{"formula": "W3Te4", "sg": "R-3", "xc": "GGA-PBEsol", "elastic stiffness coefficient c44 [GPa]": 33.74, "Poisson's ratio (Hill)": 0.311, "polycrystalline P-wave velocity [km s⁻¹]": 2.619, "S-wave velocity of the polycrystalline material [km s⁻¹]": 1.372, "Debye temperature ΘD from the average sound velocity [K]": 156.4}
{"formula": "scandium rhodium germanide (Sc4Rh7Ge6)", "sg": "Im-3m", "case": "Ge-site Ga, 1 in 12", "xc": "GGA-PBEsol", "density of states within about 0.4 eV of the Fermi energy [states/eV per atom]": 0.454}
{"formula": "manganese cobalt boride (Mn2CoB2)", "sg": "Cmmm", "xc": "HSE06", "density of states within about 0.4 eV of the Fermi energy [states/eV per atom]": 0.206, "spin polarisation near the Fermi level [%]": 34.37, "largest on-site spin moment [μ_B]": 3.456}
{"formula": "Ta2AlC MAX phase", "sg": "P63/mmc", "xc": "vdW-DF3-opt1", "density of states within about 0.2 eV of the Fermi energy [states/eV per atom]": 0.339}
{"formula": "NbWMo2 intermetallic", "sg": "Immm", "case": "(100) slab, 7.9 Å film", "xc": "r2SCAN+SOC", "vacuum work function [eV]": 3.99}
{"formula": "Au5Cu3Sn8", "sg": "P3m1", "case": "neutral N interstitial, 48-atom cell", "xc": "rev-vdW-DF2", "density of states within about 0.4 eV of the Fermi energy [states/eV per atom]": 0.358}
{"formula": "Pt2In3 intermetallic", "sg": "P-3m1", "case": "In-site Tl (11-fold site), 1 in 18", "xc": "optB88-vdW", "remark": "doubtful: it includes the strain energy of another functional's geometry", "energy of substitution [eV]": 0.86}
{"formula": "CaPtZn3 intermetallic", "sg": "Cmcm", "case": "(110) slab, 15.4 Å film", "xc": "SOGGA", "remark": "doubtful: it includes the strain energy of another functional's geometry", "surface formation energy [J/m2]": 1.12}
{"formula": "ScAgSn intermetallic", "sg": "P63mc", "case": "(10-10) slab, 7.9 Å film", "xc": "GGA-PBEsol", "density of states within about 0.2 eV of the Fermi energy [states/eV per atom]": 0.749}
{"formula": "thallium niobium sulfide (Tl3NbS4)", "sg": "I-43m", "case": "Tl-site Hg, 8.33% Hg", "xc": "HISS", "calculated maximum bandgap in the neighbourhood of the Fermi energy [eV]": 1.121, "calculated E_LUMO − E_HOMO [eV]": 0.980, "total spin magnetic moment of the cell [μ_B]": 1, "largest on-site spin moment [μ_B]": 0.375, "experiment": "undoped Tl3NbS4 (I-43m): optical gap = 2.5 eV (optical transmittance edge)"}
{"formula": "α-copper gallium oxide", "xc": "HSE06", "calculated maximum bandgap in the neighbourhood of the Fermi energy [eV]": 2.422, "calculated E_LUMO − E_HOMO [eV]": 2.422, "experiment": "band gap = 2.55 eV (powder, optical absorption)"}
{"formula": "monoclinic tungsten diphosphide", "case": "W-site Sb, 1 in 12", "xc": "r²SCAN", "a [Å]": 8.584, "lattice constant b [Å]": 3.335, "cell parameter along the c axis [Å]": 7.370, "average distance from the dopant site to its 11 nearest neighbors [Å]": 2.904, "atomic volume change ΔΩ/Ω0 [%]": 3.779}
{"formula": "Ti5Mo3 intermetallic", "sg": "Pmm2", "xc": "GGA-PBEsol", "density of states within about 0.4 eV of the Fermi energy [states/eV per atom]": 1.433}
{"formula": "LaYGa2 intermetallic", "sg": "P4/mmm", "case": "(110) slab, 15.3 Å film", "xc": "r²SCAN", "nearest-neighbor distance averaged over all atoms [Å]": 3.107, "geometric slab thickness excluding atomic radii [Å]": 13.27, "shortest interatomic distance [Å]": 3.044}
{"formula": "Ta3NbW2Ru2 intermetallic", "sg": "Pmm2", "xc": "HSEsol", "density of states within about 0.4 eV of the Fermi energy [states/eV per atom]": 0.306}
{"formula": "Cd2HgSeTe2", "sg": "C2", "case": "neutral Hg-on-Te antisite, 24-atom cell", "xc": "HSE06", "calculated maximum bandgap in the neighbourhood of the Fermi energy [eV]": 0.207}
{"formula": "Zr8C4O3", "sg": "C2/m", "case": "C-site N (site 3 of 3), 1 in 8", "xc": "r²SCAN", "a [Å]": 9.264, "lattice constant b [Å]": 9.316, "cell parameter along the c axis [Å]": 6.538, "average distance from the dopant site to its 6 nearest neighbors [Å]": 2.335, "atomic volume change ΔΩ/Ω0 [%]": -0.588}
{"formula": "Pt3Ni4 intermetallic", "sg": "Immm", "case": "(010) slab, 8.9 Å film", "xc": "r²SCAN", "vacuum work function [eV]": 5.08}
{"formula": "Ag6InSn intermetallic", "sg": "P-6m2", "case": "Sn-site Bi, 1 in 6", "xc": "optPBE-vdW", "energy of substitution [eV]": 0.28}
{"formula": "ilmenite-type zinc metagermanate(10-11) surface", "sg": "R-3", "case": "16.5 Å film", "xc": "HSEsol", "valence band maximum below the vacuum level [eV]": 8.19}
{"formula": "In6Sn7", "sg": "R-3m", "case": "(0001) surface, 10.1 Å film", "xc": "WC", "remark": "doubtful: it includes the strain energy of another functional's geometry", "surface formation energy [J/m2]": 0.50}
{"formula": "Al3B5N5P3", "sg": "Cm", "case": "2D form, 1 layer", "xc": "HSEsol", "electron band mass [m0]": 0.60}
{"formula": "Zn5S4Te(100) surface", "sg": "I-4", "case": "4.3 Å film", "xc": "r²SCAN", "CBM depth below vacuum [eV]": 3.75}
{"formula": "titanium germanide (Ti2Ge)", "sg": "I4/mcm", "case": "(101) slab, 11.7 Å film", "xc": "r²SCAN", "vacuum work function [eV]": 3.65}